Calculated properties

We ran r2SCAN meta-GGA on hexagonal Al₂Sc (P6/mmm) and found that its K0 is 90 GPa.
We ran r2SCAN meta-GGA on cubic FeWSi (F-43m) and found that its K0 is 251 GPa.
We ran r2SCAN meta-GGA on grossular (Al₂Ca₃Si₃O₁₂) and found that its K0 is 171 GPa. In experiments on Al2Ca3Si3O12 (Ia-3d), the bulk modulus is 168 GPa (grossular garnet, adiabatic).
When KGaHf2O6 (Cmcm) is calculated with r2SCAN+rVV10, the K0 is 71 GPa.
We ran r2SCAN meta-GGA on monoclinic TcTi₇O₁₆ (P2₁/m) and found that its K0 is 194 GPa.
When Ta2Te3Se (Cm) is calculated with r2SCAN+D4, the K0 is 39 GPa.
We ran r2SCAN meta-GGA on orthorhombic TaGeAs (Pnma) and found that its K0 is 153 GPa.
We ran r2SCAN meta-GGA on Hf3Co8Ni4 (Fm-3m) and found that its K0 is 185 GPa.
We ran r2SCAN meta-GGA on tetragonal Nb₅Si₂S₄ (I4/mcm) and found that its K0 is 48 GPa.
We ran DFT (PBEsol) on cubic Ni₉As₈ (Fm-3m) and found that its K0 is 124 GPa.
We ran r2SCAN meta-GGA on LaZr2CN2 (P-3m1) and found that its K0 is 203 GPa.
When Heusler AlTiFe₂ is calculated with r2SCAN meta-GGA, the K0 is 194 GPa.
We ran r2SCAN meta-GGA on tetragonal AlZn₂Ta (P4/mmm) and found that its K0 is 145 GPa.
When cubic ordered RhIn₀.₅Al₀.₅ (Fm-3m) is calculated with r2SCAN+rVV10, the K0 is 198 GPa.
When tetragonal Mo₂WC₃ (P4/mmm) is calculated with r2SCAN meta-GGA, the K0 is 284 GPa.
We ran r2SCAN meta-GGA on hexagonal Re₃InN₆ (P6₃22) and found that its K0 is 199 GPa.
We ran r2SCAN meta-GGA on epsilon-Ti2N (P42/mnm) and found that its K0 is 217 GPa.
When ZrCuGa (F-43m) is calculated with r2SCAN meta-GGA, the K0 is 123 GPa.
We ran r2SCAN meta-GGA on delafossite CuYO₂ (R-3m) and found that its K0 is 128 GPa.
We ran r2SCAN+U on cubic Fe₂Mg₇O₉ (Fm-3m) and found that its K0 is 170 GPa.
When cubic NiCoMn₂ (Fm-3m) is calculated with r2SCAN meta-GGA, the K0 is 183 GPa.
We ran r2SCAN+rVV10 on triclinic PuO₆S (P-1) and found that its K0 is 36 GPa.
When monoclinic Sc₂AuAgO₄ (P2/m) is calculated with r2SCAN+rVV10, the K0 is 147 GPa.
We ran r2SCAN+U on Cr2O3 (R-3c) and found that its K0 is 233 GPa. Experiment gives it a bulk modulus of 231 GPa (powder, X-ray diffraction under hydrostatic compression).
When orthorhombic Si₃C₂ (Pnna) is calculated with r2SCAN meta-GGA, the K0 is 176 GPa.
When tetragonal Hg₂AuPt (I4/mmm) is calculated with r2SCAN meta-GGA, the K0 is 132 GPa.
We ran r2SCAN+rVV10 on rhombohedral Sn₂Ca₃As₂Se₂ (R-3m) and found that its K0 is 44 GPa.
When PdIn11W12O48 (Cm) is calculated with r2SCAN+U, the K0 is 205 GPa.
When hexagonal ordered Sc₁.₅In₀.₅N (P6₃/mmc) is calculated with r2SCAN+rVV10, the K0 is 133 GPa.
When triclinic Ga₈Gd₁₆O₃₅ (P1) is calculated with r2SCAN meta-GGA, the K0 is 124 GPa.
We ran DFT (PBEsol) on rhombohedral GaZnNi₂Ge₂ (R3m) and found that its K0 is 124 GPa.
When TlLaSe2 (R-3m) is calculated with r2SCAN meta-GGA, the K0 is 38 GPa.